Computed values

Formula & Space group & Case & Functional & Theoretical bandgap [eV] & measured \\
\hline
Ca₃SiO & Imma, #74 & - & r2SCAN0 & 1.24 & band gap 0.87 eV (powder, diffuse reflectance) \\
Ca₃PBr₃ & Pm-3m, #221 & - & HSE06 & 2.57 & - \\
γ-TaNO & - & -1.6% biaxial strain in the (001) plane & DD-r2SCANH & 3.67 & unstrained TaNO (C2/m): optical gap 2.15 eV (roughly, at an unstated temperature) \\
Sr₂SiF₈ & C2/m, #12 & +3% uniaxial strain along [001], other dimensions held & GGA-PBEsol & 6.62 & - \\